Calculated properties

We ran r2SCAN on In3Al2As5 [I-4m2] (lattice parameters set to In3Al2P5 values) and found that its calculated direct band gap is 1.329 eV.
When PbFCl-type LaSeF [P4/nmm] is calculated with LDA, the calculated direct band gap is 0.983 eV. Measurements on it find a band gap of 2.3 eV (powder, diffuse reflectance).
When LaHfN2I [P2_1/m] (under 2 GPa pressure) is calculated with HSE06, the calculated direct band gap is 2.978 eV.
We ran evGW@r2SCAN on SiBr3 [R-3] (at 4 GPa) (remark: doubtful: the step to a band edge, which was taken from another method's bands, may not hold here) and found that its calculated direct band gap is 6.804 eV.
When BaCaBeSb2 [Cmc21] (+1.6% biaxial strain in the (100) plane, other dimensions held) is calculated with HISS, the calculated direct band gap is 1.120 eV, the energy relative to the unstrained structure is 4.243 meV atom⁻¹ and the mean in-plane stress σ∥ (positive = tensile) is 1.369 GPa.
When CuAlSnSe4 [I-4] ((001)-plane biaxial strain: -2%) is calculated with HLE17, the calculated direct band gap is 1.119 eV.
We ran DD-r2SCANH on Mg4SiGeO8 [F-43m] and found that its calculated direct band gap is 7.965 eV.
We ran PBEsol on Mg2SiO4 [I-42d] and found that its calculated direct band gap is 4.708 eV. When Mg2SiO4 (forsterite, Pnma) is measured, the optical gap is 7.5 eV (single crystal, onset of absorption, possibly excitonic, band gap may be higher, optical transmission).
When RbKCd2P2 [P-3m1] is calculated with rSCAN, the calculated direct band gap is 0.649 eV.
We ran HSE06 on RbLaIn2Cl6 [R3] ((10-10)-plane biaxial strain: +1.6%) and found that its calculated direct band gap is 4.576 eV.
When La4Se3S3 [Pmc2_1] is calculated with HSE06, the calculated direct band gap is 1.535 eV.
We ran rVV10 on Mg2Bi3As [C2] (remark: doubtful: the gap is so narrow that the bands may be crossed or inverted) and found that its calculated direct band gap is 0.159 eV.
When SrO2 [Immm] (lattice parameters set to CaO2 values) is calculated with HSE06, the calculated direct band gap is 4.486 eV.
We ran HSE06 on K2TlAsBr6 [R3] and found that its calculated direct band gap is 2.341 eV.
We ran HSE06 on GeS2 [P3_121] ((0001)-plane biaxial strain: -0.75%) and found that its calculated direct band gap is 3.108 eV, its energy relative to the unstrained structure is 0.500 meV atom⁻¹ and its mean in-plane stress σ∥ (positive = tensile) is -0.462 GPa.
When wurtzite ZnS is calculated with HSE06, the calculated direct band gap is 3.454 eV. When ZnS (P63mc) is measured, the band gap is 3.91 eV (2H, 2 K, gap at Gamma).